DFT results

Task: estimate the SOGGA result for Mg2ZnCdSe4 (Cm).
Answer: average volume per atom 25.5 A^3/atom

Task: estimate the DFT-HSE06 result for CuSbSe (Pnma, #62).
Answer: average volume per atom 25.2 A^3/atom

Task: estimate the DFT-PBEsol result for PbSnSSe (P2/m, #10).
Answer: average volume per atom 26.0 A^3/atom

Task: estimate the DFT-r2SCAN result for CdP2 (I4122).
Answer: average volume per atom 22.4 A^3/atom
In experiments on CdP2 (Pna21), the volume is 23.07 Å³/atom (diffraction).

Q: What does PET-OMat-S (machine-learned potential) give for TaWCo₄ (Cmmm, #65)?
A: The average volume per atom is 12.8 A^3/atom.

Task: estimate the DFT-HSE06 result for HfZr3Cu2 (P4mm).
Answer: average volume per atom 19.4 A^3/atom

Task: estimate the DFT-PBEsol result for MgZn₂WAs₄ (I4̄2m, #121).
Answer: average volume per atom 23.4 A^3/atom

Task: estimate the B3LYP result for RbNaMgO₂ (C2/c, #15).
Answer: average volume per atom 16.3 A^3/atom

Task: estimate the DFT-r2SCAN result for NaBeP (P6̄m2, #187).
Answer: average volume per atom 17.3 A^3/atom

Task: estimate the MACE-MPA-0 (machine-learned potential) result for Lu2Sc3AgSe8 (R3m).
Answer: average volume per atom 26.9 A^3/atom

Q: What does DFT-r2SCAN give for Pt₃Cu₂ (R3̄m, #166)?
A: The average volume per atom is 14.0 A^3/atom.

Task: estimate the DFT-r2SCAN result for HfRhP (P6̄2m, #189).
Answer: average volume per atom 15.0 A^3/atom